{"compound": "Ga4PSb3", "space_group": "Pmm2", "method": "PBE0", "calculated electronic band gap [eV]": 1.50}
{"compound": "WSi2", "space_group": "P4/mmm", "system": "on the lattice of FeSi2", "method": "DFT-PBEsol", "average distance from each atom to its closest neighbor [Å]": 2.208, "mean distance d_avg of the 8 nearest atoms from the W site [Å]": 2.418}
{"compound": "Sr2ZrTiO6", "space_group": "Fm-3m", "method": "SevenNet-l3i5 (machine-learned potential)", "formation energy [eV per atom]": -3.17}
{"compound": "Al₂AsBi", "space_group": "R3m", "method": "MACE-MPA-0 (machine-learned potential)", "volume [Å³ per atom]": 27.8}
{"compound": "Bi₂S₃", "system": "2D sheet, in-plane εxx = εyy = -1%", "method": "SCAN", "electron band mass [m_e]": 0.30}
{"compound": "Fe3Co3Zn2C2", "space_group": "P4mm", "system": "+2% biaxial strain in the (001) plane", "method": "DFT (r2SCAN)", "net spin moment [μB per atom]": 1.01}
{"compound": "HfNbTi2Si4", "space_group": "Pmmm", "system": "+1.5% biaxial strain in the (100) plane, other dimensions held", "method": "MACE-MPA-0 (machine-learned potential)", "total energy per atom referenced to zero strain [meV per atom]": 6.423, "mean in-plane stress σ∥ (positive = tensile) [GPa]": 4.201}
{"compound": "Mn", "space_group": "Fm-3m", "method": "DFT (r2SCAN)", "volume [Å³ per atom]": 10.5, "experiment": "Mn (I-43m): volume 12.20 Å³/atom (diffraction)"}
{"compound": "CuCdScO₃", "space_group": "P3m1", "system": "P = 8 GPa", "method": "DFT-PBEsol", "calculated electronic band gap [eV]": 0.00}
{"compound": "RuCoSi4", "space_group": "R-3m", "method": "DFT-PBE", "formation energy [eV per atom]": -0.35}
{"compound": "NiTe₂", "space_group": "Pa3̄", "method": "PBE+D3(BJ)", "polycrystalline P-wave velocity [km/s]": 4.105, "polycrystalline transverse sound velocity [km/s]": 2.124, "θD^el [K]": 256.3}
{"compound": "Ga₂Al₂GeO₈", "space_group": "C2/m", "method": "MACE-MPA-0+D3(BJ) (machine-learned potential)", "formation energy [eV per atom]": -2.49}
{"compound": "MoSnS₂Te₂", "space_group": "P6̄m2", "system": "P = 1.5 GPa", "method": "rev-vdW-DF2", "unit-cell edge length a [Å]": 3.561, "cell parameter along the c axis [Å]": 12.47, "volumetric mass density [g/cm3]": 6.475, "average distance from each atom to its closest neighbor [Å]": 2.678, "minimum first-shell coordination distance d_min of Mo [Å]": 2.730, "largest Mo–ligand distance in the first coordination shell [Å]": 2.730}
{"compound": "YMoSe₃", "space_group": "P3m1", "system": "(0001) in-plane biaxial strain of +2.4%", "method": "PBE+D3(BJ)", "volume [Å³ per atom]": 26.3}
{"compound": "InGa₆AlN₈", "space_group": "Cm", "system": "-3% uniaxial strain parallel to [100]", "method": "GFN1-xTB (tight binding)", "volume [Å³ per atom]": 13.2}
{"compound": "Ti3Nb3C4", "space_group": "P3m1", "method": "DFT-PBE", "DOS near EF (about ±0.2 eV) [states/eV per atom]": 0.612}
{"compound": "InB4P5", "space_group": "Cm", "method": "DFT-PBE", "volume [Å³ per atom]": 13.9}
{"compound": "LaScO₃", "space_group": "P2₁/m", "method": "DFT-PBE", "volume [Å³ per atom]": 16.2, "experiment": "LaScO3 (Pnma): volume 13.31 Å³/atom (diffraction)"}
{"compound": "TaCrN₂", "space_group": "P3̄m1", "system": "cell parameters taken from TaMoN₂", "method": "PW91", "net spin moment [μB per atom]": 0.34}
{"compound": "Ti₃Si₅C₈", "space_group": "P4̄", "method": "DFT (r2SCAN)", "volume [Å³ per atom]": 11.4}
{"compound": "AsBiO4", "space_group": "Cmcm", "method": "r2SCAN+rVV10", "remark": "doubtful: it includes the strain energy of another functional's geometry", "formation energy [eV per atom]": -1.41, "experiment": "AsBiO4 (phase not stated): formation enthalpy -795.21 kJ/mol (298.15 K)"}
{"compound": "Rb₂Fe₃SnF₁₂", "space_group": "R3̄m", "method": "PBE+U", "highest spin moment of any atom [Bohr magnetons]": 3.780}
{"compound": "LuGa2AlS6", "space_group": "R3", "system": "+3% biaxial strain in the (0001) plane", "method": "DFT-PBEsol", "remark": "doubtful", "total energy per atom referenced to zero strain [meV per atom]": 17.14}
{"compound": "AgCrTe₂", "space_group": "P3̄m1", "method": "PET-OMat-S (machine-learned potential)", "remark": "without LO-TO splitting", "ω_max(Γ) [cm⁻¹]": 186}